Computed values

Compound; Symmetry; Theory; Remark; Result; experiment
UPSe; P4/nmm, no. 129; r2SCAN+rVV10; the magnetic order is undecided; "max. atomic moment 2.26 Bohr magnetons; saturation magnetization 0.45 T; abs(P(E_F)) 77 %; energy of the lowest non-ferromagnetic order relative to the ferromagnetic state 1 meV per magnetic atom"; "ordered moment = 1.35 μB (for U, 4 K, neutron powder diffraction); UPSe (I4/mmm): saturation moment per atom = 0.3433 μB (5 K, spontaneous moment from easy-axis magnetisation)"
Y12Ni2Sn3; I4/mmm, no. 139; r²SCAN; -; computed energy band gap 0.0 eV; -
ordered Ta0.5Nb0.5Be2; Immm, no. 71; r²SCAN; -; mean atomic volume 11 Å³ per atom; -
Ca2LaF7; Imm2, no. 44; HSE06; -; computed energy band gap 8.7 eV; -